DFT (PBEsol) predicts that Pb2HfTiO6 [R3m] has an energy of formation of -2.47 eV/atom.
HSE06@PBE predicts that Ba2SrO3 [P-3m1] (at 1 GPa) has a calculated band gap of 3.94 eV.
r2SCAN meta-GGA gives tausonite (strontium titanate) (uniaxial [001] strain of +2%) a volume of 12.1 Å³/atom. Experimentally, unstrained SrTiO3 (Pm-3m) has a volume of 11.85 Å³/atom (diffraction).
r2SCAN meta-GGA predicts that Co5Rh [Pmm2] has a density of states within about 0.4 eV of the Fermi level of 0.864 states/eV per atom, a spin polarisation near the Fermi level of -59.63 % and a largest spin moment on one atom of 2.024 μB.
DFT (PBEsol) predicts that Zr2N2O [I4/mmm] (at 4.5 GPa) has a change in volume of -2.729 %.
PET-OMAD-S (machine-learned potential) predicts that Si5C2Ge3 [I-4m2] has a volume of 16.1 Å³/atom.
DFT (PBEsol) gives EuH2 (europium(II) hydride) [Pnma] a calculated band gap of 0.16 eV. Experiment gives EuH2 (Pnma) a band gap of 1.85 eV (optical absorption).
PW91 gives Ag3Cu3Sn2 [Pm] (+4.5% shear strain between [010] and [100]) a density of states within about 0.2 eV of the Fermi level of 0.287 states/eV per atom.
EAM (force field) predicts that Ti3Ta2Al11 [P4mm] (under uniaxial strain of +3.6% in the [100] direction, other dimensions fixed) has an energy relative to the unstrained cell of 5.174 meV/atom and a uniaxial stress, positive in tension of 2.440 GPa.
r2SCAN meta-GGA predicts that Sn3SeTe2 [P-3m1] (-2.25% biaxial (0001) strain at constant perpendicular cell length) has an energy relative to the unstrained cell of 11.34 meV/atom and a mean in-plane stress, positive in tension of -2.741 GPa.
PBE0@PBE predicts that ZrO2 [P42/nmc] (-0.5% uniaxial strain along [110]) has a calculated smallest direct gap of 6.865 eV. Experimentally, ZrO2 (tetragonal, P42/nmc) has a smallest direct gap of 5.87 eV (film, nanostructure, 5 nm layers in Al2O3 nanolaminate, Al2O3 absorption subtracted, optical transmission and reflection).
PET-MAD-S 1.6 (machine-learned potential) gives thortveitite (scandium disilicate) [C2/m] (+1% biaxial strain parallel to (001)) a volume of 11.6 Å³/atom. Experimentally, unstrained Sc2Si2O7 (C2/m) has a volume of 11.47 Å³/atom (diffraction).